Computed values

Compound & Symmetry & System & Theory & ΔH$_{f}$ [eV/atom] & measured \\
\hline
ScZr$_{2}$N$_{2}$ (scandium zirconium nitride) & No. 71 & - & r2SCAN meta-GGA & -1.60 & - \\
Ca$_{3}$Rh$_{4}$Ge$_{13}$ (calcium rhodium germanide) & No. 223 & - & r2SCAN meta-GGA & -0.43 & - \\
Th3Pd2Ge4 & C2/m & - & r2SCAN meta-GGA & -0.92 & - \\
Hf-Zn-Al compound HfZnAl & No. 74 & - & OFR2 & -0.41 & - \\
NaCl-type BrK & - & - & r2SCAN+rVV10 & -1.98 & formation enthalpy -393.33 kJ/mol (single crystal, 298.15 K) \\
Mn-Co compound MnCo & No. 123 & - & revTPSS & -0.13 & - \\
Bi2CdO5 & Pbca & - & r2SCAN meta-GGA & -1.14 & - \\
W$_{3}$P (tungsten phosphide) & No. 121 & - & r2SCAN meta-GGA & -0.11 & - \\
DyWB4 & Pbam & - & r2SCAN meta-GGA & -0.65 & - \\
AlPSi$_{6}$ & No. 160 & - & r2SCAN meta-GGA & -0.01 & - \\
D022 Ga$_{3}$Hf & - & - & r2SCAN meta-GGA & -0.41 & formation enthalpy -169.6 kJ/mol (298 K, direct synthesis calorimetry) \\
SbSe & No. 164 & - & optB86b-vdW & -0.21 & - \\
Fe5Al4Si & P4/mmm & no spin & r2SCAN meta-GGA & -0.14 & - \\
Mn-Ni-Zn compound MnNi$_{6}$Zn & No. 123 & - & r2SCAN meta-GGA & -0.15 & - \\
MgTiF6 & R-3 & - & SCAN & -3.80 & - \\
Ti-Ir-Ga compound Ti$_{6}$IrGa & No. 200 & - & r2SCAN meta-GGA & -0.47 & - \\